Simulation summary

Crystal	Space group	Case	measured	Theory	Remark	Result
BaPbTi2O6	P4/mmm	-	-	DFT (PBEsol)	-	crystallographic density Dx 7.242 g/cm³; mean NN distance 2.130 Å; a-axis lattice constant 3.949 Å; c-axis lattice parameter 7.886 Å; mean Pb-site bond distance (CN = 12) 2.780 Å
Mn3Ga	Pm-3n	-	-	SevenNet-l3i5 (machine-learned potential)	not the ground state	K0 221 GPa
Co3Au3Sn2	Amm2	-	-	WC	doubtful: it includes the strain energy of another functional's geometry	ΔEf 0.2 eV per atom
silver nitrate (AgNO3)	R3c	-1% uniaxial strain parallel to [0001]	unstrained AgNO3 (Pbca): volume 12.97 Å³/atom (diffraction)	MACE-MPA-0+D3(BJ) (machine-learned potential)	doubtful: it relaxed to a cell whose proportions differ from the given one's by over 8%	volume per atom 13 Å^3/atom
HfP2S6	Fdd2	under biaxial strain of -1% in the (001) plane	-	r2SCAN meta-GGA	-	reciprocal of the direction-averaged inverse hole effective mass 1.584 m₀; energy relative to the unstrained structure 0.530 meV/atom; average in-plane stress (σxx + σyy)/2 (tensile > 0) -0.233 GPa
NbWRu2O8	P2/m	-	-	PET-OMat-S (machine-learned potential)	doubtful: it relaxed to a cell whose proportions differ from the given one's by over 8%	G_VRH 83.30 GPa; E_Hill 221.6 GPa
LaScGa2O6	I-42m	-	-	DFT (PBEsol)	-	calculated band-gap energy 3.2 eV
In4Se3S	P3m1	-1% uniaxial strain parallel to [1-100]	-	HSE06@PBE	-	calculated band-gap energy 1.1 eV
hcp nickel	-	-	-	revPBE	without LO-TO splitting	maximum zone-center phonon frequency (no LO-TO splitting) 274 cm^-1
B3 aluminum phosphide	-	under biaxial strain of -1.6% in the (001) plane	unstrained AlP (F-43m): zone-centre TO phonon 54.6 meV (300 K)	PBE+D3(BJ)	without LO-TO splitting	maximum zone-center phonon frequency (no LO-TO splitting) 459 cm^-1
InGaPSb	P3m1	-	-	r2SCAN meta-GGA	-	electronic density of states near the Fermi level (within about 0.2 eV) 0.127 states/eV per atom
Sc2BiAlO6	R3	-	-	DFT (PBE)	-	crystallographic density Dx 5.742 g/cm³; mean NN distance 2.020 Å; a-axis lattice constant 5.387 Å; c-axis lattice parameter 14.56 Å; mean Bi-site bond distance (CN = 6) 2.439 Å
WVS2Se2	P3m1	-	-	r2SCAN+rVV10	doubtful: it includes the strain energy of another functional's geometry	ΔEf -0.9 eV per atom
Cd3MnO4	Pm-3m	-	-	DFT (PBE)	-	electronic density of states near the Fermi level (within about 0.4 eV) 0.065 states/eV per atom; max. atomic spin moment ms 4.358 μB
ScAl3O6	Pm	-	-	rSCAN	-	calculated direct band gap 3.740 eV
Co2Ni3Si10	Immm	-	-	SevenNet-l3i5 (machine-learned potential)	-	G_VRH 31.56 GPa; E_Hill 89.32 GPa; Poisson's ratio (Hill) 0.415; aggregate compressional wave velocity VP 6.665 km s⁻¹; transverse elastic wave velocity in the polycrystal 2.542 km s⁻¹; elastic Debye temperature θD 364.9 K
NaLiAl2O4	C2/m	+2.4% shear strain between [001] and [010]	-	SevenNet-l3i5+D3(BJ) (machine-learned potential)	without LO-TO splitting	maximum zone-center phonon frequency (no LO-TO splitting) 688 cm^-1
CoNiSi2	P4/mmm	-	-	DFT (PBE)	doubtful: it includes the strain energy of another functional's geometry	ΔEf -0.3 eV per atom
Co6Zn2CSe	P4/mmm	-	-	DFT (PBEsol)	-	ΔEf 0.4 eV per atom
Y2InN3	P-3m1	-	-	HSE06 hybrid DFT	-	calculated band-gap energy 2.4 eV
titanium dioxide-II	-	-0.5% uniaxial strain parallel to [001]	-	PET-MAD-S 1.6 (machine-learned potential)	-	lowest zone-center optical phonon frequency (negative if imaginary) 128.5 cm^-1
zinc oxide (ZnO)	-	-	highest zone-centre phonon 551.7 cm⁻¹ (single crystal, 10 K, inelastic neutron scattering)	PBE+D3(BJ)	without LO-TO splitting	maximum zone-center phonon frequency (no LO-TO splitting) 526 cm^-1
In4NSb3	P-4m2	-	-	DFT (PBEsol)	-	electronic density of states near the Fermi level (within about 0.2 eV) 0.222 states/eV per atom
ε-iron	-	-	Fe (Im-3m): volume 11.84 Å³/atom (diffraction)	DFT (PBEsol)	-	volume per atom 10 Å^3/atom